DFT results

* tetragonal cadmium zinc chloride CdZnCl₄ [#82], -1.5% biaxial strain parallel to (100): DFT-PBEsol V/N 27.4 A^3/atom
* CsBiSeTe [Pmm2]: DFT (LDA) (remark: doubtful: it includes the strain energy of another functional's geometry) ΔE_f -0.38 eV per atom
* alpha-LiAlO2 [R-3m], +0.5% uniaxial strain along [0001]: DFT-PBEsol cell length a 2.802 angstrom, lattice parameter c 14.26 angstrom, crystallographic density D_x 3.386 g/cc, average nearest-neighbor distance ⟨d_NN⟩ 1.964 angstrom, shortest O–neighbor distance in the first coordination shell 1.915 angstrom, maximum first-shell bond length around oxygen 2.108 angstrom [experiment: unstrained LiAlO2 (R-3m): a = 2.799, c = 14.18 Å; unstrained LiAlO2 (α, R-3m): density 3.41 g/cm³]
* TiPdGe [P-62m], -1% biaxial strain in the (0001) plane: DFT-PBE out-of-plane strain normal to (0001) 1.306 %
* cubic LiCuIn₂ intermetallic [#216]: PET-MAD-S 1.6 (machine-learned potential) C11 41.71 GPa, C12 61.54 GPa, C44 11.96 GPa
* trigonal SnHfS₂Se₂ [#156], +1.5% biaxial strain parallel to (0001): PBE+D3(BJ) cell length a 3.762 angstrom, lattice parameter c 11.79 angstrom, crystallographic density D_x 5.970 g/cc, average nearest-neighbor distance ⟨d_NN⟩ 2.624 angstrom, shortest S–neighbor distance in the first coordination shell 2.557 angstrom, maximum first-shell bond length around sulfur 2.614 angstrom
* Li2TaNbO6 [P4/mmm]: DFT-PBE V/N 12.4 A^3/atom
* Al2Cu [P-3m1]: DFT-PBEsol cell length a 2.848 angstrom, lattice parameter c 6.167 angstrom, crystallographic density D_x 4.505 g/cc, average nearest-neighbor distance ⟨d_NN⟩ 2.549 angstrom, shortest Cu–neighbor distance in the first coordination shell 2.549 angstrom, maximum first-shell bond length around copper 2.848 angstrom [experiment: Al2Cu (khatyrkite, I4/mcm): density 4.42 g/cm³ (calculated from X-ray cell, natural crystal with minor Zn)]